Calculated properties

1. Ba2ZnGe [R3m]: PET-OMat-S (machine-learned potential) V/N 39.0 Å³ per atom
2. ordered In0.5Al0.5N [P-4m2]: PET-MAD-S 1.6 (machine-learned potential) V/N 12.8 Å³ per atom
3. super-Cmcm indium antimonide, +1.2% axial strain in the [001] direction: hybrid DFT (HSE06) V/N 28.2 Å³ per atom [lab value: unstrained InSb (F-43m): volume 34.12 Å³/atom (diffraction)]
4. Y2NBi [P4/nmm]: r²SCAN+SOC V/N 23.4 Å³ per atom
5. ordered In0.125Ga0.875Se0.75S0.25 [P3m1], +2% axial strain in the [11-20] direction: rVV10 V/N 25.6 Å³ per atom
6. lithium hydrogen selenide [Ama2]: DFT (PBEsol) V/N 17.7 Å³ per atom
7. Al6P2AsSb3 [P3m1]: HISS V/N 24.9 Å³ per atom
8. YSc2S3 [P-3m1]: WC V/N 18.2 Å³ per atom
9. FeCuAl [P4/nmm]: DFT (r2SCAN) V/N 12.3 Å³ per atom
10. ordered Hf0.25Zr0.25Ti0.5N [Pmm2]: OFR2 V/N 10.6 Å³ per atom
11. CaYAsS [R3m]: PET-OMat-S (machine-learned potential) V/N 24.4 Å³ per atom
12. Pd5Pb7 [I4mm]: HSE03 V/N 23.2 Å³ per atom